Computed values

SevenNet-l3i5 (machine-learned potential) predicts that SnAuCu in I4/mmm, #139 has a volume of 18.9 Å³/atom.
HSE12s predicts that Hg₃CdSTe₃ in Pmm2, #25 has a calculated band gap of 0.32 eV.
DFT (LDA) predicts that PbInScCl₆ in P312, #149 has a calculated band gap of 3.07 eV.
Stillinger-Weber (force field) gives greenockite (CdS) ((101̄0) in-plane biaxial strain of -2%) an energy relative to the unstrained cell of 8.546 meV/atom and a mean in-plane stress, positive in tension of -2.825 GPa.
PBEsol+DMFT predicts that Mn₂SeTe in Pmmn, #59 ((001) in-plane biaxial strain of +3%) (remark: not the ground state) has a largest lasting moment of a d shell in the paramagnet of 4.453 μB and a largest instantaneous moment of a d shell of 4.496 μB.
DFT-HSE06 gives HgCo₂RhSc₄ in R3̄m, #166 ((0001) in-plane biaxial strain of -1.2%) a calculated band gap of 0.00 eV.
DFT-HSE06 gives Hf₄Se₂TeS₅ in Cm, #8 a calculated smallest direct gap of 1.076 eV.
DFT (LDA) predicts that Y3MoO6 in R-3 (remark: doubtful: it includes the strain energy of another functional's geometry) has a formation energy of -3.44 eV/atom.
DFT-r2SCAN predicts that CrIn2Se2S2 in Imma (no spin) has a volume of 22.4 Å³/atom.
DFT-PBEsol predicts that Al₂Se₃S₂ in Cm, #8 (-1% [010] uniaxial strain) has a calculated smallest direct gap of 2.076 eV.
revTPSS predicts that MnRb₂Br₄ in Fmmm, #69 has a net magnetic moment of 0.00 μB/atom.
DFT-HSE06 predicts that In₄Mn₄Nb₃Ta₅ in I4mm, #107 (at p = 7.5 GPa) has a density of states within about 0.4 eV of the Fermi level of 0.439 states/eV per atom.
DFT-PBEsol predicts that CuBaOH in P4/nmm has a formation energy of -1.19 eV/atom.
DFT-HSE06 predicts that Li₄BaAs₂ in R3̄m, #166 (constrained to the BaLi₄Sb₂ lattice) has a calculated smallest direct gap of 1.510 eV and a hole mass (harmonic mean over directions) of 0.355 m_e.
DFT-r2SCAN predicts that Ni₂Pd₂TiHf₂Sb₄ in Pm, #6 (at p = 16 GPa) has a density of states within about 0.4 eV of the Fermi level of 0.341 states/eV per atom.
DFT-HSE06 gives TiZr₄ScGe₄ in P4/m, #83 a volume of 18.9 Å³/atom.
DFT-r2SCAN predicts that Al₃In₂AsSb₄ in R3m, #160 has an elastic constant C33 of 104.9 GPa, an elastic constant C44 of 25.61 GPa, a Poisson's ratio (Hill average) of 0.267, a Vickers hardness (empirical estimate) of 4.420 GPa, a longitudinal speed of sound in a polycrystal of 4.391 km/s and a transverse speed of sound in a polycrystal of 2.475 km/s.
DFT-r2SCAN predicts that In2Ni3As in R-3m (on the lattice of Mg2Ni3As) has a mean distance to the nearest neighbour of 2.483 Å and a mean distance from the In site to its 16 nearest neighbours of 2.877 Å.
DD-r2SCANH gives I2Br in C2 (+0.5% uniaxial strain along [100]) (remark: doubtful: differences from other cells or methods may come from unequal k-meshes, smearings or other settings) a calculated smallest direct gap of 2.506 eV.
Experimentally, unstrained Ni0.5Pt0.5 (alloy, Fm-3m) has an ordered moment of 0.28 μB (for Ni, magnetic diffuse neutron scattering). DFT-r2SCAN gives PtNi in P2/m, #10 (+1% [001] uniaxial strain) a density of states within about 0.4 eV of the Fermi level of 0.959 states/eV per atom, a spin polarisation near the Fermi level of -52.66 % and a largest spin moment on one atom of 0.926 μB.
DFT-HSE06 gives Föppl-structure LiO ((101̄0) in-plane biaxial strain of -1.5%) (remark: doubtful: two programs disagree under PBEsol) a mean electron effective mass of 0.87 m_e.
rev-vdW-DF2 gives orpiment (As2S3) in P21/c (+1% biaxial strain in the (010) plane) a hole mass (harmonic mean over directions) of 0.806 m_e, an energy relative to the unstrained cell of 1.100 meV/atom and a mean in-plane stress, positive in tension of 0.825 GPa.
DD-RSH-CAM gives C₇H₉NO₂S in P1, #1 (at p = 1 GPa) a calculated smallest direct gap of 6.981 eV.
N12 gives C₁₆H₁₀CdN₄O₂ in P1̄, #2 (remark: doubtful: it includes the strain energy of another functional's geometry) a formation energy of -0.14 eV/atom.